Simulation summary

Experimentally, Ba2ZnS3 (Pnma) has a band gap of 3.18 eV (powder, optical absorption spectrum). Within r2SCAN+rVV10, Ba2ZnS3 (Pnma) is found to have a calculated smallest valence-to-conduction band separation at the same k-point of 2.28 eV.
Within DFT (r2SCAN), Mg2GeSiN4 (Pmn21) is found to have a calculated smallest valence-to-conduction band separation at the same k-point of 3.07 eV.
Within DFT (r2SCAN), trigonal AgF₆RhZn (P3̄1c) is found to have a calculated smallest valence-to-conduction band separation at the same k-point of 2.34 eV.
tetragonal Br₂Fe₂O₅Sr₃ (I4/mmm) was studied in r2SCAN+U+rVV10, where its calculated smallest valence-to-conduction band separation at the same k-point equals 2.68 eV.
chalcopyrite beryllium silicon nitride was studied in DFT (r2SCAN), where its calculated smallest valence-to-conduction band separation at the same k-point equals 4.20 eV.
Experimentally, PbV2O6 (Pnma) has a band gap of 2.6 eV. Within r2SCAN+rVV10, PbV2O6 (C2/m) is found to have a calculated smallest valence-to-conduction band separation at the same k-point of 2.38 eV and a calculated band-gap energy (incl. SOC) of 2.34 eV.
Within DFT (r2SCAN), monoclinic BiFMoO₄ (C2/m) is found to have a calculated smallest valence-to-conduction band separation at the same k-point of 3.89 eV and a calculated band-gap energy (incl. SOC) of 3.53 eV.
Within DFT (r2SCAN), rhombohedral La₃Mg₂O₁₄Sb₃ (R3̄m) is found to have a calculated smallest valence-to-conduction band separation at the same k-point of 3.66 eV and a calculated band-gap energy (incl. SOC) of 3.60 eV.
Within r2SCAN+rVV10, Bi2SeS2 (R-3m) is found to have a calculated smallest valence-to-conduction band separation at the same k-point of 1.06 eV and a calculated band-gap energy (incl. SOC) of 0.37 eV.
rhombohedral ordered Hg₀.₅Zn₀.₅O (R3̄m) was studied in DFT (r2SCAN), where its calculated smallest valence-to-conduction band separation at the same k-point equals 1.11 eV and its calculated band-gap energy (incl. SOC) equals 1.12 eV.
Within r2SCAN+rVV10, monoclinic Ba₂CaGa₂P₄ (C2/m) is found to have a calculated smallest valence-to-conduction band separation at the same k-point of 0.52 eV.
orthorhombic F₂O₄V₃ (Pmn2₁) was studied in r2SCAN+U, where its calculated smallest valence-to-conduction band separation at the same k-point equals 0.54 eV.